Formula & Symmetry & Method & Volume in a learned potential, at its own relaxed structure [Å³ per atom] & Formation energy in a learned potential, at its own relaxed structures [eV per atom] & Energy above rivals in a learned potential, at its own relaxed structures [meV per atom] & experiment \\
\hline
LaV$_{2}$Ag & No. 11 & the learned potential PET-OMATPES, at its own relaxed structure and not DFT's & 21.20 & -0.100 & 39 & - \\
ZrMoO$_{3}$ & No. 2 & the learned potential PET-MAD, at its own relaxed structure and not DFT's & 12.46 & -2.793 & 94 & - \\
BeSnN$_{2}$ & No. 26 & the learned potential PET-MAD, at its own relaxed structure and not DFT's & 11.04 & -0.446 & 66 & - \\
CeNb$_{2}$Sb$_{4}$ & No. 12 & the learned potential PET-OMATPES, at its own relaxed structure and not DFT's & 26.16 & -0.462 & 183 & - \\
Sc$_{2}$Si$_{2}$N$_{4}$Se & No. 15 & the learned potential PET-MAD, at its own relaxed structure and not DFT's & 14.87 & -1.505 & 173 & - \\
Au$_{2}$WSiTe$_{5}$ & No. 2 & the learned potential PET-MAD, at its own relaxed structure and not DFT's & 28.87 & -0.076 & 67 & - \\
Tl$_{2}$CO$_{3}$ (thallium carbonate) & No. 11 & the learned potential PET-MAD, at its own relaxed structure and not DFT's & 18.60 & -1.219 & 13 & Tl2CO3 (C2/m): formation enthalpy = -700 kJ/mol (298 K) \\
Ba$_{2}$NiGe$_{2}$P$_{5}$ & No. 1 & the learned potential PET-OMATPES, at its own relaxed structure and not DFT's & 24.44 & -0.556 & 189 & - \\
FeGa6Al & P21 & the learned potential PET-OMATPES, at its own relaxed structure and not DFT's & 17.30 & 0.004 & 80 & - \\
U$_{2}$IrZn$_{3}$ & No. 194 & the learned potential PET-OMATPES, at its own relaxed structure and not DFT's & 17.58 & -0.364 & 2 & - \\
MgP & No. 61 & the learned potential PET-MAD, at its own relaxed structure and not DFT's & 20.32 & -0.573 & 140 & - \\
MoIrAl$_{3}$ & No. 225 & the learned potential PET-MAD, at its own relaxed structure and not DFT's & 14.73 & -0.526 & 126 & - \\
Zr$_{3}$N$_{4}$ (zirconium(IV) nitride) & No. 119 & the learned potential PET-MAD, at its own relaxed structure and not DFT's & 12.13 & -1.682 & 142 & Zr3N4 (I-43d): volume = 10.94 Å³/atom (diffraction) \\
YIrB & No. 74 & the learned potential PET-MAD, at its own relaxed structure and not DFT's & 16.03 & -0.523 & 300 & - \\
Nb$_{4}$In$_{9}$Si & No. 67 & the learned potential PET-MAD, at its own relaxed structure and not DFT's & 22.79 & -0.111 & 118 & - \\
In$_{2}$RuSe$_{4}$ & No. 14 & the learned potential PET-MAD, at its own relaxed structure and not DFT's & 23.30 & -0.505 & 116 & - \\
Na2Pb & Cmcm & the learned potential PET-MAD, at its own relaxed structure and not DFT's & 27.76 & -0.249 & 14 & - \\
Zn$_{5}$Ta$_{2}$O$_{5}$ & No. 1 & the learned potential PET-MAD, at its own relaxed structure and not DFT's & 13.93 & -1.691 & 113 & - \\
CaCu$_{4}$O$_{3}$ & No. 115 & the learned potential PET-MAD, at its own relaxed structure and not DFT's & 20.75 & -0.769 & 425 & - \\
SrAg & No. 194 & the learned potential PET-MAD, at its own relaxed structure and not DFT's & 37.24 & -0.214 & 81 & SrAg (Pnma): volume = 31.59 Å³/atom (diffraction) \\
As2 Au4 Cu1 Nb1 & C2/m, No. 12 & the learned potential PET-MAD, at its own relaxed structure and not DFT's & 17.78 & -0.087 & 156 & - \\
Mo$_{3}$Ge$_{2}$ & No. 194 & the learned potential PET-MAD, at its own relaxed structure and not DFT's & 15.19 & 0.033 & 179 & - \\
TiTaGe & No. 62 & the learned potential PET-MAD, at its own relaxed structure and not DFT's & 16.77 & -0.536 & 31 & - \\
Y2Si5 & C2/m & the learned potential PET-MAD, at its own relaxed structure and not DFT's & 19.09 & -0.371 & 182 & - \\
Sc3Pd8Bi4 & Fm-3m & the learned potential PET-MAD, at its own relaxed structure and not DFT's & 19.24 & -0.564 & 154 & - \\
BaTeO3 & P41 & the learned potential PET-MAD, at its own relaxed structure and not DFT's & 18.73 & -2.038 & 50 & BaTeO3 (P21/m): volume = 18.76 Å³/atom (diffraction) \\
HfTi$_{3}$O$_{5}$ & No. 4 & the learned potential PET-MAD, at its own relaxed structure and not DFT's & 11.23 & -3.070 & 86 & - \\
Ru$_{2}$Ge & No. 62 & the learned potential PET-MAD, at its own relaxed structure and not DFT's & 13.76 & -0.076 & 104 & - \\
LaHf$_{4}$Mo$_{2}$ & No. 38 & the learned potential PET-MAD, at its own relaxed structure and not DFT's & 21.45 & 0.197 & 267 & - \\
AgAuP$_{2}$ & No. 10 & the learned potential PET-MAD, at its own relaxed structure and not DFT's & 18.79 & -0.016 & 95 & - \\
NbAl & Cmmm & the learned potential PET-MAD, at its own relaxed structure and not DFT's & 16.61 & -0.340 & 55 & - \\
Ba$_{3}$MgO$_{4}$ & No. 36 & the learned potential PET-MAD, at its own relaxed structure and not DFT's & 18.55 & -2.726 & 114 & - \\